{"compound": "M-type hexaferrite BaFe12O19", "experimental value": "BaFe12O19 (M-type hexaferrite (magnetoplumbite), P63/mmc): highest zone-centre phonon = 720 cm⁻¹ (film, Raman scattering)", "method": "r²SCAN+U", "remark": "without LO-TO splitting", "top zone-centre optical mode [cm^-1]": 717}